Simulation summary

According to GGA-PBEsol, Zr2CN (space group P4/mmm) has a density of 7.050 g/cm³, a mean distance to the nearest neighbour of 2.306 Å, a lattice constant a of 3.263 Å, a lattice constant c of 4.611 Å and a mean distance from the Zr site to its 6 nearest neighbours of 2.307 Å.

At the GGA-PBE level, S (space group #154) (remark: doubtful) shows a volume of 32 Å³/atom. When S (Fddd) is measured, the volume is 25.32 Å³/atom (diffraction).

At the RPBE level, Mg10AlAs (space group #38) (uniaxial strain ∥ [010]: +1.2%) shows a density of states within about 0.4 eV of the Fermi level of 0.379 states/eV per atom.

At the PET-OMat-S (machine-learned potential) level, ordered Sn0.125Si0.875 (space group #215) (uniaxial strain ∥ [110]: +0.5%) shows a volume of 22 Å³/atom.